* hexagonal TiCsBr₃ [No. 194]: LDA (remark: doubtful: the k-mesh, or the interpolation on it, may be too coarse) net spin moment 0.26 μ_B/atom
* tetragonal NbBa₂InO₆ [No. 123], pressure: 1.5 GPa: r2SCAN unit-cell edge length a 4.131 Å, c-axis lattice parameter 8.398 Å, D_calc 6.701 g cm⁻³, mean nearest-neighbour distance 2.179 Å, shortest Ba nearest-neighbour distance 2.841 Å, largest Ba–ligand distance in the first coordination shell 3.054 Å
* rhombohedral SnGa₂BaO₆ [No. 155]: PBE (remark: doubtful: it includes the strain energy of another functional's geometry) formation energy from the elements -1.69 eV/atom
* trigonal NbTaCN [No. 156], -2.4% (101̄0) biaxial strain: PET-MAD-S 1.6 (machine-learned potential) volume per atom 13.4 Å^3/atom
* tetragonal AlRu₂Ti [No. 123], uniaxial [001] strain of +1%: PBE electronic density of states near the Fermi level (within about 0.2 eV) 0.638 states/eV per atom, mean carrier speed at the Fermi energy 3.775 10⁵ m/s, strain energy 1.271 meV/atom, uniaxial normal stress (compression negative) 2.876 GPa
* Bi₂BaTe₄, 2D slab, keeping the PbBi₂Te₄ lattice: r2SCAN E_vac − E_VBM 5.85 eV
* rhombohedral ordered Ta₀.₅Nb₀.₅Si [No. 166]: PBEsol volume per atom 16.6 Å^3/atom
* rutile TiO2 [P42/mnm], -2% biaxial strain in the (001) plane: PET-OMat-S+D3(BJ) (machine-learned potential) strain energy 9.429 meV/atom, average of the two in-plane principal stresses (tension taken as positive) -7.427 GPa
* rhombohedral NiGaO₃ [No. 148]: PBEsol (remark: not the ground state) formation energy from the elements -1.32 eV/atom
* L10 CuNi, +4.5% (100) biaxial strain: r2SCAN mean carrier speed at the Fermi energy 3.051 10⁵ m/s, strain energy 43.59 meV/atom, average of the two in-plane principal stresses (tension taken as positive) 13.38 GPa
* cubic perovskite lead metastannate: PBE0 calculated energy band gap 3.39 eV; vs experimental value: PbSnO3 (Fd-3m): band gap 2.8 eV (powder, UV-vis diffuse reflectance)
* trigonal WNbS₂Se₂ [No. 156]: LDA volume per atom 18.8 Å^3/atom
* tetragonal TiMnPbO₄ [No. 107]: LDA+U (remark: doubtful) electronic density of states near the Fermi level (within about 0.2 eV) 0.340 states/eV per atom, spin polarisation near the Fermi level -56.13 %
* monoclinic ordered NbW₀.₅Mo₀.₅ [No. 10]: PET-OMat-S (machine-learned potential) volume per atom 17.0 Å^3/atom
* hexagonal HfN (hafnium(III) nitride) [No. 194], pressure: 5 GPa: PBEsol electronic density of states near the Fermi level (within about 0.2 eV) 0.249 states/eV per atom
* TiNiCo2Si2 [P21/c]: PBEsol electronic density of states near the Fermi level (within about 0.4 eV) 0.749 states/eV per atom
* γ-copper monobromide, uniaxial [111] strain of -1%: PBE+D3(BJ) (remark: without LO-TO splitting) maximum zone-center phonon frequency (no LO-TO splitting) 155 cm^-1; vs experimental value: unstrained CuBr (F-43m): highest zone-centre phonon 138 cm⁻¹ (single crystal, 80 K, Raman)
* monoclinic Ti₃VSi₄ [No. 6]: PBE electronic density of states near the Fermi level (within about 0.2 eV) 0.550 states/eV per atom
* tetragonal LiO (dilithium peroxide) [No. 131]: PBE (remark: doubtful) mean carrier speed at the Fermi energy 2.843 10⁵ m/s
* Ga2Al3P3As2 [Cm], -4.5% biaxial strain in the (100) plane, other dimensions held: GFN1-xTB (tight binding) strain energy 50.88 meV/atom, average of the two in-plane principal stresses (tension taken as positive) -9.161 GPa
* orthorhombic calcium dichloride [No. 58]: HSE06@PBE calculated energy band gap 6.91 eV; vs experimental value: band gap 10.5 eV (single crystal, XPS and quantum yield)
* SnSiO4 [F-43m]: r2SCAN Hill shear modulus 23.61 GPa, Young's modulus E in the Hill approximation 66.37 GPa, elastic stiffness coefficient c11 132.9 GPa, elastic stiffness coefficient c12 108.7 GPa, elastic stiffness coefficient c44 36.87 GPa
* cubic ordered InSe₀.₇₅S₀.₂₅ [No. 221], uniaxial [111] strain of -1.5%: PET-OMat-S (machine-learned potential) softest optical mode frequency at q = 0 (negative if unstable) 10.67 cm^-1
* rocksalt erbium monoantimonide: r2SCAN electronic density of states near the Fermi level (within about 0.2 eV) 3.616 states/eV per atom, mean carrier speed at the Fermi energy 0.619 10⁵ m/s, spin polarisation near the Fermi level -94.08 %, maximum site-projected spin moment 2.685 μ_B; vs experimental value: ordered moment 7 μB (powder, for Er, neutron diffraction)